Calculated properties

With HSE06@PBE, we obtain for a SnSi2N4(010) slab (P21/m, No. 11) (7.6 Å film) a calculated VBM–CBM gap of 1.13 eV.
With r2SCAN+rVV10, we obtain for a free-standing 2D crystal of WSeTe (P63mc, No. 186) (2 layers) a calculated VBM–CBM gap of 0.73 eV.
Calculations on TiBe (R-3m, No. 166) with PBEsol yield a calculated VBM–CBM gap of 0.00 eV.
With HSE03, we obtain for the (001) surface of wolframite-type ScTaO4 (P2/c) (10.1 Å film) a calculated VBM–CBM gap of 4.55 eV.
Calculations on ZrSn3O8 (I-42m) with HSE06@PBE yield a calculated VBM–CBM gap of 3.10 eV.
With LDA, we obtain for Sc3YSi6N8O6 (Cm, No. 8) a calculated VBM–CBM gap of 2.39 eV.
Calculations on SrVN2 (P21/c) with HSE06 yield a calculated VBM–CBM gap of 1.29 eV.
With LDA, we obtain for the (11-20) surface of ZrTiN2 (R-3m) (6.2 Å film) a calculated VBM–CBM gap of 0.00 eV.
With r2SCAN+rVV10, we obtain for a (100)-oriented surface of thorium oxyselenide (ThOSe) (P4/nmm, No. 129) (4.0 Å film) a calculated VBM–CBM gap of 3.20 eV. Measurements on bulk ThOSe (P4/nmm) find a band gap of 1.65 eV (single crystal, single-crystal optical absorption).
Calculations on Ni2AlAs (Pmn21) with PBEsol yield a calculated VBM–CBM gap of 0.00 eV.
With PBEsol0, we obtain for a free-standing 2D crystal of GeSSe (P3m1, No. 156) (4 layers) (remark: doubtful: the step to a band edge, which was taken from another method's bands, may not hold here) a calculated VBM–CBM gap of 0.66 eV.
Calculations on the (010) surface of Sc3AlN4 (C2/m) (7.8 Å film) with HSEsol yield a calculated VBM–CBM gap of 1.66 eV.
With SCAN, we obtain for HfPdSi (Pnma) a calculated VBM–CBM gap of 0.00 eV.
With PBEsol, we obtain for the (001) surface of OsSbS (P21/c) (11.6 Å film) a calculated VBM–CBM gap of 0.00 eV. As measured, bulk OsSbS (P21/c) has a band gap of 1.2 eV (powder, 300 K, handbook value).
With PBE, we obtain for MgGeP2 (Pna21) a calculated VBM–CBM gap of 1.37 eV. Measurements on MgGeP2 (sphalerite, F-43m) find a band gap of 2.0 eV.
Calculations on a t-zirconium oxide(100) slab (3.6 Å film) with PBEsol yield a calculated VBM–CBM gap of 3.55 eV. Experimentally, bulk ZrO2 (tetragonal, P42/nmc) has a band gap of 5.8 eV.
With r2SCAN+SOC, we obtain for CuAuSb (Pmm2, No. 25) a calculated VBM–CBM gap of 0.00 eV.
With WC, we obtain for Nd2SbO2 (I4/mmm, No. 139) a calculated VBM–CBM gap of 0.00 eV.
With revPBE, we obtain for a film with its surfaces parallel to the (110) planes of gallium antimonide (GaSb) (about 9 Å thick, with P for the outermost Sb) a calculated VBM–CBM gap of 0.42 eV.
With LDA, we obtain for In4Ga2AsP5 (Cm) a calculated VBM–CBM gap of 0.61 eV.
Calculations on zirconium titanate (ZrTiO4) (Pc, No. 7) with GW (G₀W₀@PBE) yield a calculated VBM–CBM gap of 4.49 eV. Experiment gives ZrTiO4 (alloy, Pbcn) a band gap of 3.65 eV (diffuse reflectance at room temperature).
Calculations on HfGeO4 (Cmmm) with PBE0@PBE yield a calculated VBM–CBM gap of 3.97 eV.
Calculations on a (101)-oriented surface of thallium monoselenide (TlSe) (I4/mcm, No. 140) (10.3 Å film) with SCAN (remark: doubtful: the cells may differ in a second way, such as a distortion that only some of them made, so their differences needn't come from the stated change) yield a calculated VBM–CBM gap of 0.72 eV. As measured, bulk TlSe (I4/mcm) has a band gap of 0.74 eV (298 K).
Calculations on a film with its surfaces parallel to the (001) planes of InCuNa2P2 (about 7 Å thick, with Li for the outermost Na) with r2SCAN+D3(BJ) yield a calculated VBM–CBM gap of 0.97 eV.